DFT results

PBEsol predicts that orthorhombic CaZn₄Se₄Te in Imm2 (remark: doubtful) has an ε_∞ (isotropic average) of 7.076 and a polarization-averaged long-wavelength refractive index of 2.660. r2SCAN predicts that ilmenite CdSnO₃ in R3̄ has an ε_∞ (isotropic average) of 4.330 and a polarization-averaged long-wavelength refractive index of 2.081. PBEsol predicts that rhombohedral TeS₃ in R3̄c has an atomic volume of 20.0 Å3/atom. r2SCAN gives Cs2Cu2SSe in Amm2 a CBM effective mass of 0.38 m_0. MACE-MPA-0 (machine-learned potential) predicts that monoclinic Sr₂ZrSnO₆ in C2/m has a softest optical mode frequency at q = 0 (negative if unstable) of 74.76 1/cm. PBEsol predicts that rhombohedral TiNb₂C₂ in R3̄m (remark: without LO-TO splitting) has an ω_max(Γ) of 658 1/cm. optPBE-vdW gives InGaO₃ II (under 3 GPa pressure) (remark: without LO-TO splitting) an ω_max(Γ) of 647 1/cm. r2SCAN predicts that TaCoRh in C2/m (-0.5% biaxial strain in the (001) plane) has a d_max from Rh to its first coordination shell of 2.777 Å and a lattice strain Δd/d_0 of the (001) planes of 0.443 %. r2SCAN gives trigonal ordered Sc₀.₅Al₀.₅N in P3m1 an atomic volume of 12.4 Å3/atom. HSE06 gives cubic ScIrCoAl in F4̄3m a softest optical mode frequency at q = 0 (negative if unstable) of 209.3 1/cm. r2SCAN predicts that orthorhombic Ca₃Mn₂O₅ in Immm has a formation energy from the elements of -2.66 eV/atom. HSE06 predicts that WInO4 in P21/c has a calculated electronic band gap of 0.00 eV. r2SCAN predicts that trigonal Be₂CdZn₃Te₆ in P3m1 has a static relative permittivity of 9.9. AM05 gives pyrite-type SiO₂ (under 3 GPa pressure) (remark: without LO-TO splitting) an ω_max(Γ) of 817 1/cm. When SiO2 (P42/mnm) at ambient pressure is measured, the highest zone-centre phonon is 966.2 cm⁻¹ (Raman). PET-OMat-S (machine-learned potential) predicts that Mg2SiGeBi4 in I-4 has an elastic stiffness coefficient c44 of 15.09 GPa, a VRH Poisson's ratio of 0.364, a longitudinal wave speed c_L in a polycrystal of 2.786 km s⁻¹, a transverse sound velocity v_t of the polycrystalline aggregate of 1.287 km s⁻¹ and a θ_D from elastic constants of 131.7 K. BEEF-vdW predicts that rhombohedral SrCO₃ in R3m (+2% [11̄00] uniaxial strain, lateral dimensions fixed) has a strain energy E_s of 1.670 meV per atom and a longitudinal stress in uniaxial tension (+) or compression (−) of 2.291 GPa.